Ti3AlC2 [P63/mmc] | DFT-r2SCAN | shear modulus 139 GPa | Young modulus 326 GPa [measured: shear modulus 124 GPa, Young's modulus 297.5 GPa (295 K, pulse-echo ultrasound)]
Sc$_5$Sn$_3$ [P6$_3$/mcm, #193] | DFT-r2SCAN (remark: the magnetic order is undecided) | total magnetic moment per atom 0.0 Bohr magnetons per atom